First-principles data

DFT-PBEsol gives MgCdTe2 (P4/mmm) (1 + 1 superlattice) a computed E<sub>gap</sub> of 0.00 eV.

rVV10 predicts that ZrWSe4 (R3m) (1 + 1 superlattice) has a computed E<sub>gap</sub> of 0.00 eV.

HISS+SOC predicts that Nb<sub>2</sub>Ir<sub>3</sub>Ru<sub>3</sub> (P-3m1) ((2+2) SL) has a computed E<sub>gap</sub> of 0.00 eV.

hybrid DFT (HSE06) predicts that BaGaSb (P3m1) has a computed E<sub>gap</sub> of 0.42 eV.

WC predicts that Ga<sub>6</sub>N<sub>3</sub>P<sub>2</sub>As (Pm) has a computed E<sub>gap</sub> of 0.00 eV.

HSE03 gives Mg<sub>2</sub>CoZn<sub>3</sub> (R-3m) a computed E<sub>gap</sub> of 0.00 eV.

hybrid DFT (HSE06) gives SnTe (P63/mmc) a computed E<sub>gap</sub> of 0.00 eV. Measurements on SnTe (NaCl type, Fm-3m) find a band gap of 0.18 eV (at L).

DFT-PBEsol predicts that HfGe (Pnma) has a computed E<sub>gap</sub> of 0.00 eV. As measured, HfGe (Pnma) has a band gap of 0 eV (metallic, no gap).

DFT-PBEsol gives Ag<sub>2</sub>SiSSe<sub>2</sub> (Cmc2<sub>1</sub>) a computed E<sub>gap</sub> of 0.61 eV.

DFT (LDA) predicts that MnPtNi<sub>6</sub> (P4/mmm) ((1+1) SL) has a computed E<sub>gap</sub> of 0.00 eV.

hybrid DFT (HSE06) predicts that CrHfCN (Pmma) ((2+2) SL) has a computed E<sub>gap</sub> of 0.00 eV.

hybrid DFT (HSE06) gives ordered ZrTe<sub>0.5</sub>Se<sub>0.5</sub> (Pmc2<sub>1</sub>) ((1+1) SL) a computed E<sub>gap</sub> of 0.00 eV.

DFT-PBEsol predicts that CsSrSb (P4/nmm) has a computed E<sub>gap</sub> of 1.31 eV.

hybrid DFT (HSE06) predicts that LaYAu<sub>2</sub>O<sub>4</sub> (P-3m1) ((1+1) SL) has a computed E<sub>gap</sub> of 3.73 eV.

GW (G0W0@HSE06) gives SnS2 (I-42d) a computed E<sub>gap</sub> of 3.75 eV. As measured, SnS2 (P-3m1) has a band gap of 2.2 eV (298 K, direct).

hybrid DFT (HSE06) gives BaSrCuO<sub>3</sub> (Pmmm) ((1+1) SL) a computed E<sub>gap</sub> of 0.00 eV.

hybrid DFT (HSE06) predicts that Sr<sub>4</sub>Ag<sub>4</sub>AsPBi<sub>2</sub> (P3m1) ((2+2) SL) has a computed E<sub>gap</sub> of 0.00 eV.

HSEsol gives 1T-ZrTe2 (P-3m1) a computed E<sub>gap</sub> of 0.00 eV.

hybrid DFT (HSE06) gives Ba<sub>3</sub>SSe<sub>2</sub> (P-3m1) a computed E<sub>gap</sub> of 2.90 eV.

DFT (r2SCAN) predicts that CoTeS (Pmn2<sub>1</sub>) has a computed E<sub>gap</sub> of 0.00 eV.

TASK predicts that Ca2Mg4Se3S3 (P2/c) (2 + 2 superlattice) has a computed E<sub>gap</sub> of 3.75 eV.

DFT (r2SCAN) predicts that YbPtPb2 (P4/mmm) (remark: 4f levels left out) has a computed E<sub>gap</sub> of 0.00 eV.

DFT-PBEsol predicts that LaYScGaC (Pmmm) ((3+3) SL) has a computed E<sub>gap</sub> of 0.00 eV.

AM05 gives Ta<sub>2</sub>Zn<sub>3</sub>Pt<sub>3</sub> (Pmm2) ((1+1) SL) a computed E<sub>gap</sub> of 0.00 eV.

HSE06+D3 gives a free-standing 2D crystal of VSe<sub>2</sub>H (double layer, interlayer rotation 180°, Se–Se eclipsed across the interface) a computed E<sub>gap</sub> of 2.01 eV.

PBEsol+DMFT gives CaRhGeN (P4/nmm) a computed E<sub>gap</sub> of 0.00 eV.

DFT (r2SCAN) gives MnCdSe2 (P-6m2) (4 + 4 superlattice) (remark: not the ground state; doubtful: so small a gap may close between the k-points) a computed E<sub>gap</sub> of 0.09 eV.

HSE12s gives alpha-plumbous oxide a computed E<sub>gap</sub> of 1.92 eV. Experimentally, it has a band gap of 1.94 eV (an indirect gap, at 300 K, by optical absorption, on a single crystal).

DFT-PBEsol gives Hf<sub>2</sub>Ti<sub>2</sub>In (Pmmn) ((2+2) SL) a computed E<sub>gap</sub> of 0.00 eV.

sX-LDA predicts that Al2SbAs (P-421m) (2 + 2 superlattice) has a computed E<sub>gap</sub> of 1.25 eV.

DFT (r2SCAN) gives VAu<sub>2</sub> (Immm) (remark: doubtful: it relaxed to a cell whose proportions differ from the given one's by over 8%) a computed E<sub>gap</sub> of 0.00 eV.

N12-SX gives Nb2CoIrSi2 (P-4m2) (2 + 2 superlattice) a computed E<sub>gap</sub> of 1.36 eV.